Computed values

CaMg5Se6 (C2/m) (at 8 GPa) was studied in DFT-LDA, where its calculated energy band gap equals 2.17 eV.
Within HSE06 hybrid DFT, BaSiO3 (R-3m) (+2.4% biaxial strain in the (11-20) plane, other dimensions held) is found to have a calculated energy band gap of 4.80 eV.
Within HSE06 hybrid DFT, FrCsAt2 (P4/mmm) is found to have a calculated energy band gap of 3.56 eV.
Within DFT-LDA, SnPtS2Se2 (C2/m) (ε_[001] = +0.8%, uniaxial) is found to have a calculated energy band gap of 0.28 eV.
In the lab, HfS2 (phase not stated) shows a band gap of 2.0 eV (bulk). HfS2 (R-3m) was studied in GW (G₀W₀@r2SCAN), where its calculated energy band gap equals 2.18 eV.
YCuMo2O8 (P-1) was studied in GW (G₀W₀@HSE06), where its calculated energy band gap equals 1.78 eV.
Within r2SCAN meta-GGA, ordered AlAs0.8Sb0.2 (I-4m2) (ε_[001] = +1%, uniaxial) is found to have a calculated energy band gap of 1.45 eV.
As measured, GaTe (P63/mmc) has a smallest direct gap of 1.45 eV (film, optical transmission). h-GaTe (ε_[1-100] = +2.4%, uniaxial) was studied in HSE06+D3, where its calculated energy band gap equals 0.86 eV.
Measurements on CuGaTeSe (I-42d) find a band gap of 1.5 eV (film, optical transmittance and reflectance). Within HSE06 hybrid DFT, CuGaTeSe (Cc) is found to have a calculated energy band gap of 1.30 eV.
Within r2SCAN+D4+SOC, ordered In0.5Ga0.5Se0.5Te0.5 (P3m1) (-0.5% (0001) biaxial strain) is found to have a calculated energy band gap of 0.42 eV.
AgSn2 (R-3m) was studied in DFT (PBEsol), where its calculated energy band gap equals 0.00 eV.
Within B1WC, ordered Hf0.5Ti1.5SnC3 (P3m1) is found to have a calculated energy band gap of 1.69 eV.
Within HSE06 hybrid DFT, Al3PSb2 (P3m1) is found to have a calculated energy band gap of 0.92 eV.
Bi2O2Te (I4/mmm) (-0.8% (001) biaxial strain) was studied in r2SCAN meta-GGA (remark: doubtful: the gap is so narrow that the bands may be crossed or inverted), where its calculated energy band gap equals 0.03 eV.
MgV2S2O4 (C2/m) was studied in HSE06 hybrid DFT, where its calculated energy band gap equals 2.39 eV.
Within HSE06 hybrid DFT, CsK2Ac3Te6 (C2/m) is found to have a calculated energy band gap of 2.58 eV.